Computed values

CdAlSiAs3 in P31, No. 144 by r²SCAN => shear modulus G 37 GPa, Young's modulus 94 GPa
WAs2Te2 in P3m1, No. 156, wavelength: 630, thickness: 500, diameter: 5, bias: 0, gap: HSE06, bands: semilocal by HSE06, with r2SCAN's spin-orbit correction => calculated photodiode band gap 0.98 eV
TiS3 in P21/m, No. 11 by r2SCAN+rVV10 => mean atomic volume 18.6 Å³/atom; vs measured: volume 18.12 Å³/atom (293 K, diffraction)
VO2 in P-3m1, No. 164 by r²SCAN => lowest Drude plasma frequency in any crystal direction 0.32 eV, maximum directional plasma frequency ω_p,max 2.09 eV, Drude plasma frequency for E ∥ a 2.09 eV, plasma frequency for light polarized along b 2.09 eV, plasma energy along the c direction 0.32 eV, rms electron velocity at the Fermi level 1.37 10⁵ m/s
Sr3Pb3Cu3Sn3VS16 in R3c, No. 161, temperature: 300 by Boltzmann equation in PET-MAD, on a structure that the potential relaxed and DFT didn't => relative coherence contribution to the lattice thermal conductivity at room temperature (BTE, machine-learned potential) 47.56 %, proportion of heat-carrying phonon scattering due to 4-phonon interactions at room temperature (Peierls-Boltzmann equation, machine-learning force field) 12.2 %, phonon mean free path at 50% cumulative lattice thermal conductivity at room temperature (BTE, machine-learning potential) 32.6 nm, κ_L along a at room temperature (MLIP, BTE) 0.46 W/mK, lattice thermal conductivity κ_b at room temperature from BTE calculations with an ML potential 0.46 W/mK, c-axis lattice thermal conductivity at room temperature from the Boltzmann transport equation with a machine-learned potential 0.55 W/mK
RbAgMgTe2 in Pnma, No. 62, temperature: 300 by Boltzmann equation in PET-MAD, on a structure that the potential relaxed and DFT didn't => MLIP-BTE average phonon linewidth normalized by frequency at room temperature 9.49 %
K5InSe4 in Pbca, No. 61, (110) face by r2SCAN+rVV10 => surface energy σ 0.31 J/m2
Ca3VO4 in I4/mmm, No. 139 by r2SCAN+U => shear modulus G 87 GPa, Young's modulus 214 GPa
YCCl in C2/m, No. 12 by r2SCAN, from the optical spectrum => intraband plasma frequency 3.86 eV
TiO2 in P42/nmc, No. 137 by TASK => calculated direct–fundamental bandgap difference (TASK) 0.06 eV
zincblende MgSe by PBEsol => net magnetization 0.00 μ_B/atom
Cu2Zn2Ga in P3m1, spin-orbit: if heavy by r²SCAN => r2SCAN resistivity of a square wire of width 8 nm at room temperature, including any spin-orbit correction 15.4 μΩ-cm
W3O6(P2O7) in Pnma, No. 62 by r2SCAN+rVV10 => enthalpy of formation -2.35 eV per atom
KBaBiNbO6 in F-43m, No. 216 by r²SCAN => spin polarization of the current (negative for minority spin) 0.00 %, lowest Drude plasma frequency in any crystal direction 3.00 eV, maximum directional plasma frequency ω_p,max 3.00 eV, electron mean free path–resistivity product λρ_0 29.8 10⁻¹⁶ Ω m², best-axis ρλ product 29.8 10⁻¹⁶ Ω m², ρλ along the worst axis 29.8 10⁻¹⁶ Ω m²
SrRh2Sb2 in P4/nmm, No. 129, (101) face by r²SCAN => surface energy σ 0.87 J/m2
Li5Cr2V5O12 in P1 by r2SCAN+U => B_0 153 GPa
BaZnOS in P63mc, No. 186 by r²SCAN => mean atomic volume 21.5 Å³/atom; vs measured: BaZnOS (Cmcm): volume 19.47 Å³/atom (240 K, diffraction)
Na2GaAlSn4 in P21, No. 4, (130) face by r²SCAN (remark: may be polar) => surface energy σ 0.60 J/m2
PdBr2 in Pnnm, temperature: 600, carriers: electrons, doping: 19 by AMSET, without screening, in r2SCAN with spin-orbit coupling => AMSET-predicted Seebeck coefficient α at 600 K for 10¹⁹ cm⁻³ electron doping -634 μV/K
MoBO3 in R-3c, No. 167 by PBEsol => shear modulus G 68 GPa, Young's modulus 182 GPa
HfGeSi in Cmcm, No. 63 by r²SCAN => D_calc 9.05 g/cc, energy relative to the most stable decomposition products 59 meV per atom, density of states at the Fermi energy 0.24 per eV per atom
WB2S4 in P-3m1, No. 164 by r2SCAN+rVV10 => enthalpy of formation -0.66 eV per atom
Ge7SiO16 in Immm, No. 71 by HSE06 => calculated bandgap energy 4.16 eV
NiTeO3 in R-3, No. 148 by r2SCAN+U => D_calc 5.12 g/cc, energy relative to the most stable decomposition products 18 meV per atom